First-principles data

Task: estimate the r²SCAN result for ZrSi₅C₃Ge₃ (space group P3m1, #156).
Answer: enthalpy of formation 0.19 eV per atom

Task: estimate the MACE-MPA-0+D3(BJ) (machine-learned potential) result for SiSSe (space group Pm, #6).
Answer: volume 23.1 Å^3/atom

Q: What does PBEsol give for Ca2Ir3As4 (space group P4mm) (-0.75% uniaxial strain along [001]) (remark: doubtful)?
A: The density of states within about 0.2 eV of the Fermi energy is 0.406 states/eV per atom.

Task: estimate the BLYP result for CaRhO₆Br (space group P312, #149) (-1.2% isotropic strain within the (0001) plane).
Answer: E(ε) − E(0) 3.163 meV/atom and half-trace of the in-plane stress tensor (compression negative) -2.976 GPa

Task: estimate the HSEsol result for RhNiCu₃Al₅ (space group P4mm, #99) ((100)-plane biaxial strain: +2%, cell clamped out of plane).
Answer: theoretical VBM–CBM gap 0.00 eV

Task: estimate the r2SCAN+rVV10 result for SnNS₃ (space group R-3, #148) (under uniaxial strain of -2.4% in the [11-20] direction).
Answer: c-axis lattice parameter 21.72 Å, density ρ 3.810 g/cm³, avg. NN distance rNN 1.890 Å, minimum first-shell distance around N 1.684 Å, longest N–X distance (X = first-shell neighbor) 1.700 Å and ⟨ε⊥⟩ 1.147 %

Task: estimate the SevenNet-0 (machine-learned potential) result for KUF₆ (space group R-3, #148).
Answer: volume 17.9 Å^3/atom

Task: estimate the SevenNet-0 (machine-learned potential) result for Rb₂NbVS₄ (space group P-6m2, #187) (remark: without LO-TO splitting).
Answer: top zone-centre optical mode 387 cm-1

Q: What does PBEsol+DMFT give for Mn5C3 (space group I4/mcm) (on the lattice of Mn5B3) (remark: doubtful: a control may not isolate what it is meant to, or may not be quite as described)?
A: The long-time d-shell moment in the paramagnet (maximum over sites) is 1.352 μB.

Q: What does EAM (force field) give for PdFe₄ (space group C2/m, #12) (remark: without LO-TO splitting)?
A: The top zone-centre optical mode is 298 cm-1.

Q: What does BEEF-vdW give for Ba₂LaTaO₆ (space group R-3, #148) (+1.5% uniaxial deformation along [1-100], cell otherwise fixed)?
A: The theoretical minimum direct band gap is 3.736 eV.

Task: estimate the PBEsol result for RuPdNi₂B₂ (space group Fmm2, #42) ((010)-plane biaxial strain: -2.4%, cell clamped out of plane) (remark: doubtful: the average over energy may be far from the value at the Fermi level itself, and can even change the other way).
Answer: density of states within about 0.2 eV of the Fermi energy 0.428 states/eV per atom

Task: estimate the HSE06 result for Cd₂SnSe₃S (space group Cm, #8) (under uniaxial strain of +3.6% in the [001] direction).
Answer: volume 29.9 Å^3/atom

Task: estimate the PBEsol+DMFT result for LaNi₄Co (space group Cmmm, #65).
Answer: long-time d-shell moment in the paramagnet (maximum over sites) 0.991 μB, largest unscreened (instantaneous) d-shell local moment 1.637 μB and quasiparticle mass enhancement 1/Z 2.222

Task: estimate the MACE-MPA-0 (machine-learned potential) result for NaBiTi₂O₆ (space group C2/c, #15).
Answer: incompressibility 51 GPa

Task: estimate the PBEsol result for ordered Sn₀.₂₅Si₀.₇₅O₂ (space group Immm, #71).
Answer: theoretical VBM–CBM gap 3.52 eV

Q: What does MVS give for HgGa₂S₂Se₂ (space group P1, #1)?
A: The average electron effective mass is 0.22 m_0.

Task: estimate the PBEsol result for Y₅Nb₂O₁₂ (space group C2/m, #12).
Answer: enthalpy of formation -3.43 eV per atom

Task: estimate the SOGGA result for Hf3Pd (space group Pm-3n).
Answer: volume 19.0 Å^3/atom

Task: estimate the HSE12 result for K₃BAs₂ (space group C2/c, #15).
Answer: theoretical minimum direct band gap 2.634 eV

Task: estimate the SevenNet-l3i5 (machine-learned potential) result for Y3VCo8 (space group R3m).
Answer: enthalpy of formation -0.13 eV per atom

Task: estimate the r²SCAN result for Sc2CuAgO4 (space group C2/m) (at 1.5 GPa).
Answer: theoretical minimum direct band gap 2.698 eV

Task: estimate the r²SCAN result for CsIF₆ (space group R-3, #148) (remark: doubtful: two programs disagree under PBEsol).
Answer: Im(ñ) at 193 nm 0.000

Q: What does r²SCAN give for WFeB₂ (space group Pnma, #62) (under uniaxial strain of +1% in the [001] direction)?
A: The volume is 9.2 Å^3/atom.

Q: What does r²SCAN give for wadsleyite (Mg₂SiO₄) (space group Imma, #74)?
A: The volume is 9.6 Å^3/atom.
As measured, it has a volume of 9.62 Å³/atom (diffraction).

Q: What does PET-OMat-S (machine-learned potential) give for Au₈In (space group I4/mmm, #139)?
A: The enthalpy of formation is -0.07 eV per atom.

Q: What does optB88-vdW give for Y₉In₃O₂ (space group P-3m1, #164) (shear strain of +1.8% between the [11-20] and [1-100] directions)?
A: The density of states within about 0.4 eV of the Fermi energy is 0.801 states/eV per atom.

Task: estimate the r²SCAN result for CaLaGaSn (space group Amm2, #38).
Answer: density of states within about 0.2 eV of the Fermi energy 0.448 states/eV per atom, ⟨vF⟩ 3.302 10⁵ m/s, Voigt–Reuss–Hill shear modulus 31.18 GPa, E_VRH 77.60 GPa, Poisson's ratio (Voigt–Reuss–Hill average) 0.244 and polycrystalline longitudinal sound velocity 4.217 km/s

Q: What does evGW0@r2SCAN give for Mg2GeO4 (space group Imma)?
A: The theoretical minimum direct band gap is 6.394 eV.
Experiment gives Mg2GeO4 (spinel, Fd-3m) an optical gap of 5.1 eV (film, spectroscopic ellipsometry).

Task: estimate the HSE06 result for Mg₂SnZn₂Te₅ (space group I-4m2, #119).
Answer: enthalpy of formation -0.61 eV per atom

Task: estimate the vdW-DF3-opt2 result for YSn₂ (space group Cmcm, #63).
Answer: density of states within about 0.2 eV of the Fermi energy 0.443 states/eV per atom

Q: What does TASK give for ordered TiTa₀.₅Nb₀.₅NiAl₅ (space group I4/mmm, #139)?
A: The density of states within about 0.4 eV of the Fermi energy is 0.544 states/eV per atom, the electron spin polarization in an energy window around EF is 2.60 % and the maximum local spin moment is 1.002 μB.